Computed values

According to revPBE, the (001) face of MoW2Si6 (#12) (8.9 Å thick film) has a WF of 3.97 eV.

At the HSE06 level, the (100) face of beta-antimony tetroxide (#15) (8.7 Å thick film) (remark: doubtful: the k-mesh, or the interpolation on it, may be too coarse) shows a WF of 7.80 eV.

According to PBEsol, a (100)-oriented slab of ordered W0.5Mo0.5 (~8 Å thick, outermost Mo replaced by Ta) has a WF of 4.10 eV.

According to PBEsol, the (111) surface of Pd (Fm-3m) (9.0 Å film) has a WF of 5.44 eV. In experiments on it, the work function is 5.9 eV ((111) face).

According to LDA, an ultrathin sheet of SnHfS2Se2 (#10) (4-layer) has a WF of 6.13 eV.

At the PBEsol level, the (100) face of AlSc2N3 (#12) (4.6 Å thick film) shows a WF of 3.29 eV.

According to PBEsol, the (110) face of CsCl-type MnNi (6.1 Å thick film) has a WF of 4.71 eV.

At the vdW-DF-cx level, a sheet of YTe3 (Cmcm) (1 layer) shows a WF of 4.97 eV.

According to r²SCAN+rVV10, the (100) face of rutile iridium oxide (6.8 Å thick film) has a WF of 6.45 eV.

According to PBEsol, the (110) face of EuS (europium sulfide) (#225) (6.1 Å thick film) has a WF of 2.63 eV. Experiment gives EuS (cubic, Fm-3m) a work function of 3.3 eV.

According to r2SCAN, the (110) face of InAgLi2 (#216) (9.2 Å thick film) has a WF of 3.94 eV.

According to PBE, the (110) face of CsCl-type CuY (9.7 Å thick film) has a WF of 3.23 eV.